Computed values

Task: estimate the WC result for NaCl-type BaSe.
Answer: calculated E_g (direct) 2.041 eV
Measurements on it find a smallest direct gap of 3.66 eV (NaCl structure, 2 K, at X).

Task: estimate the HSE03 result for LaLuO₃ (P6̄m2).
Answer: calculated E_g (direct) 3.236 eV
Measurements on LaLuO3 (perovskite, Pnma) find an optical gap of 5.6 eV.

Task: estimate the GLLB-SC result for Sc3AlN4 (P-6m2).
Answer: calculated E_g (direct) 3.263 eV

Task: estimate the GW (G0W0@LDA) result for zinc-blende BeTe (at 6 GPa).
Answer: calculated E_g (direct) 4.575 eV
When BeTe (zinc blende, F-43m) at ambient pressure is measured, the smallest direct gap is 4.1 eV (300 K, optical reflection).

Q: What does GFN1-xTB (tight binding) give for zinc-blende SiGe (F-43m)?
A: The calculated E_g (direct) is 1.856 eV.

Q: What does PBE0 give for ordered AlAs₀.₅Sb₀.₅ (P4̄m2) (at 2 GPa)?
A: The calculated E_g (direct) is 1.970 eV.

Q: What does DFT-LDA give for Ga₂AlN₃ (P3m1)?
A: The calculated E_g (direct) is 2.641 eV.
Measurements on Ga2AlN3 (alloy, P63mc) find a band gap of 4.09 eV (film, photoluminescence peak).

Q: What does PBE0 give for LiF (Fm3̄m) (at 15 GPa)?
A: The calculated E_g (direct) is 13.90 eV.
In experiments on LiF (NaCl structure, Fm-3m) at ambient pressure, the band gap is 13.6 eV.

Q: What does GW (G0W0@PBEsol) give for rock-salt KBr (Fm-3m)?
A: The calculated E_g (direct) is 7.095 eV.
Measurements on KBr (Fm-3m) find a band gap of 7.4 eV (rock salt, mostly low-temperature values).

Q: What does DFT (PBEsol) give for hexagonal GaP?
A: The calculated E_g (direct) is 1.296 eV.
Measurements on GaP (P63mc) find a band gap of 2.19 eV (nanostructure, film, 10 K, photoluminescence excitation).

Q: What does HSE06@PBE give for AlSb (F-43m) (+2.25% uniaxial strain along [111])?
A: The calculated E_g (direct) is 2.023 eV.
As measured, AlSb (F-43m) has a smallest direct gap of 2.22 eV (single crystal, 300 K, p-type, electroreflectance).

Q: What does DFT (PBEsol) give for YVO₄ (I4₁/amd)?
A: The calculated E_g (direct) is 2.916 eV.
In the lab, it shows a band gap of 3.8 eV (zircon, single crystal, optical absorption and reflectance).

Q: What does r²SCAN+D3(BJ) give for argutite (GeO₂) (at 12 GPa)?
A: The calculated E_g (direct) is 2.907 eV.
Experiment gives GeO2 (rutile, P42/mnm) at ambient pressure an optical gap of 5.35 eV (direct-allowed transition).

Task: estimate the DFT (PBEsol) result for half-Heusler LuNiBi (remark: doubtful: the gap is so narrow that the bands may be crossed or inverted).
Answer: calculated E_g (direct) 0.285 eV

Task: estimate the GW (G0W0@PBE) result for rock-salt KF (at 15 GPa).
Answer: calculated E_g (direct) 11.31 eV
Measurements on KF (rocksalt, Fm-3m) at ambient pressure find a band gap of 10.9 eV (80 K, direct, Γ15(3/2)-Γ1 interband threshold, optical absorption).

Task: estimate the AM05 result for vacancy-ordered double perovskite Cs₂SnCl₆ (Fm3̄m) ((001) plane strained biaxially by -0.5%).
Answer: calculated E_g (direct) 2.456 eV
When unstrained Cs2SnCl6 (Fm-3m) is measured, the optical gap is 4.53 eV (powder, diffuse reflectance).

Task: estimate the DFT-LDA result for alpha-AlF₃ (R3̄c) ((0001) plane strained biaxially by +3%).
Answer: calculated E_g (direct) 7.362 eV
Measurements on unstrained AlF3 (R-3c) find a band gap of 11.0 eV (approximate value).

Q: What does B3LYP give for SnSi₅ (I4̄m2) ((001) plane strained biaxially by -3%)?
A: The calculated E_g (direct) is 1.707 eV.

Q: What does PBE0 give for ScGaAlN₃ (P3m1)?
A: The calculated E_g (direct) is 4.084 eV.

Q: What does PBE0@PBE give for B₂PSb (R3m) (uniaxially strained by +3% along [0001])?
A: The calculated E_g (direct) is 2.979 eV.

Task: estimate the revPBE result for elpasolite Cs₂AgBiBr₆.
Answer: calculated E_g (direct) 2.333 eV
Experimentally, Cs2AgBiBr6 (Fm-3m) has a smallest direct gap of 2.5 eV (film, optical absorption).

Q: What does DFT (PBEsol) give for wurtzite ZnS (P6₃mc) (uniaxially strained by -0.5% along [0001])?
A: The calculated E_g (direct) is 2.193 eV.
Experimentally, unstrained ZnS (2H, P63mc) has a band gap of 3.91 eV (2 K, gap at Gamma).

Task: estimate the HSE06@PBE result for ordered ZnS₀.₅Se₀.₅ (P3m1) ((0001) plane strained biaxially by -0.8%).
Answer: calculated E_g (direct) 2.644 eV

Task: estimate the GW (G0W0@LDA) result for rock-salt RbCl (Fm-3m) (at 0.5 GPa).
Answer: calculated E_g (direct) 7.910 eV
In the lab, RbCl (NaCl type, Fm-3m) at ambient pressure shows a band gap of 8.2 eV.